DFT results

cadmium oxide [#225] by LDA => atomic volume 12.6 Å^3/atom [expt.: volume 12.94 Å³/atom (diffraction)]
In6 O12 W1 [#148], under uniaxial strain of -3.6% in the [0001] direction by SevenNet-0 (machine-learned potential) => atomic volume 12.8 Å^3/atom [expt.: unstrained In6 O12 W1 (R-3): volume 12.19 Å³/atom (diffraction)]